Ni3CdN (Pm-3m): calculated and measured properties

### Volume
| source | value | notes |
|---|---|---|
| lab | 11.40 Å³/atom | diffraction |
| SevenNet-0 (machine-learned potential) | 11.42 Å³/atom | calculated |
| MACE-MPA-0 (machine-learned potential) | 11.61 Å³/atom | calculated |
| PBE | 11.51 Å³/atom | calculated |
| PBEsol | 10.95 Å³/atom | calculated |
| PBE+rVV10L | 11.37 Å³/atom | calculated |
| PET-OMat-S (machine-learned potential) | 11.43 Å³/atom | calculated |
| AM05 | 10.95 Å³/atom | calculated |
| LDA | 10.6 Å³/atom | calculated |
| r2SCAN | 11.12 Å³/atom | calculated |
| r²SCAN+rVV10 | 11 Å³/atom | calculated |
| SevenNet-l3i5 (machine-learned potential) | 11.43 Å³/atom | calculated |

### Lattice constant a
| source | value | notes |
|---|---|---|
| lab | 3.852 Å | powder |
| lab | 3.848 Å | diffraction |
| PBE | 3.861 Å | calculated |
| PBEsol | 3.797 Å | calculated |